Task: estimate the r²SCAN result for FeCoNi₂Al₂ (P3̄m1).
Answer: shear elastic modulus 81.9 GPa and Young's modulus E 212 GPa

Task: estimate the r2SCAN+U result for Be₂V(PO₄)₂ (P2₁/c).
Answer: shear elastic modulus 62 GPa and Young's modulus E 156 GPa

Q: What does r2SCAN+U give for Al₂V₃SiO₈ (Amm2)?
A: The shear elastic modulus is 103 GPa and the Young's modulus E is 264 GPa.

Task: estimate the r2SCAN+rVV10 result for Rb₂MgBr₄ (I4/mmm).
Answer: shear elastic modulus 9 GPa and Young's modulus E 24 GPa

Q: What does r2SCAN+rVV10 give for CaY₂Po₄ (C2/m)?
A: The shear elastic modulus is 20 GPa and the Young's modulus E is 50 GPa.

Q: What does r2SCAN+U give for Fe₅In₃O₁₂ (P3̄1m)?
A: The shear elastic modulus is 75 GPa and the Young's modulus E is 198 GPa.

Task: estimate the r²SCAN result for CaSe (P63/mmc).
Answer: shear elastic modulus 34 GPa and Young's modulus E 83 GPa

Q: What does r²SCAN give for ScFeOs2 (Fm-3m)?
A: The shear elastic modulus is 98 GPa and the Young's modulus E is 255 GPa.

Q: What does r²SCAN give for FeGe₂ (Fm3̄m)?
A: The shear elastic modulus is 27 GPa and the Young's modulus E is 72 GPa.

Q: What does r²SCAN give for Co₂PdGa₂ (Immm)?
A: The shear elastic modulus is 54 GPa and the Young's modulus E is 144 GPa.

Task: estimate the r²SCAN result for V3Mn3C4 (C2/m).
Answer: shear elastic modulus 128 GPa and Young's modulus E 302 GPa

Task: estimate the r2SCAN+rVV10 result for P₃O₇ (Pnma).
Answer: shear elastic modulus 41 GPa and Young's modulus E 94 GPa

Q: What does r²SCAN give for Ba2Mn2Ni4BeSiAs4 (I4/mmm)?
A: The shear elastic modulus is 37 GPa and the Young's modulus E is 95 GPa.

Q: What does r2SCAN+U+rVV10 give for K2MoBr6 (P4/mnc)?
A: The shear elastic modulus is 9 GPa and the Young's modulus E is 23 GPa.

Q: What does r2SCAN+U give for AlV2O4 (P4122)?
A: The shear elastic modulus is 75 GPa and the Young's modulus E is 200 GPa.

Q: What does r²SCAN give for YBeZn4 (P-6m2)?
A: The shear elastic modulus is 61 GPa and the Young's modulus E is 151 GPa.

Q: What does r²SCAN give for TiWF6 (P-1)?
A: The shear elastic modulus is 17 GPa and the Young's modulus E is 41 GPa.

Q: What does r2SCAN+rVV10 give for KBi₂ (C2/m)?
A: The shear elastic modulus is 10 GPa and the Young's modulus E is 25 GPa.

In the lab, Fe2AlB2 (Cmmm) shows a shear modulus of 107.7 GPa (298 K, mechanical resonance) and a Young's modulus of 264.5 GPa (298 K, mechanical resonance).
Task: estimate the r²SCAN result for Fe₂AlB₂ (Pbam).
Answer: shear elastic modulus 166 GPa and Young's modulus E 407 GPa

Q: What does r²SCAN give for RuIr₁₁ (Cmmm)?
A: The shear elastic modulus is 240 GPa and the Young's modulus E is 594 GPa.

Task: estimate the r²SCAN result for P₃N₅ (P2₁/c).
Answer: shear elastic modulus 95 GPa and Young's modulus E 218 GPa

Task: estimate the r2SCAN+U+rVV10 result for Fe₂O₃·2H₂O (C2).
Answer: shear elastic modulus 19 GPa and Young's modulus E 53 GPa

Q: What does r²SCAN give for Ag2Th2N2TeSe (R3m)?
A: The shear elastic modulus is 43 GPa and the Young's modulus E is 111 GPa.

Task: estimate the r²SCAN result for ScRuIr₅SnB (Imm2).
Answer: shear elastic modulus 129 GPa and Young's modulus E 334 GPa